Simulation summary

compound, space group, case, theory, remark, calculated Eg^dir [eV], measured
CuGaCl4, "Cmmm, No. 65", external pressure of 4 GPa, PBEsol+D3, -, 0.334, -
S, "P3_221, No. 154", -, GW (G0W0@PBE), -, 3.350, -
HfZrSi2O8, "I-4m2, No. 119", -, DFT (PBE), -, 5.016, -
In2AlP2As, Cm, +2% uniaxial strain along [010], GW (G0W0@PBE), -, 1.559, -
ordered GaP0.25As0.75, "Amm2, No. 38", +3% biaxial strain parallel to (001), DFT-LDA, doubtful: the gap is so narrow that the bands may be crossed or inverted, 0.120, "GaP0.25As0.75 (alloy, F-43m): band gap 1.72 eV (film, photoluminescence)"
ordered In0.5Ga0.5S, "P-6m2, No. 187", -, HSE06@PBE, -, 1.776, -
Na3SbO3, I-43m, -, r2SCAN meta-GGA, -, 3.428, -
orthorhombic ZnSiN2, "Pna2_1, No. 33", external pressure of 10 GPa, HSE06@PBE, -, 5.556, -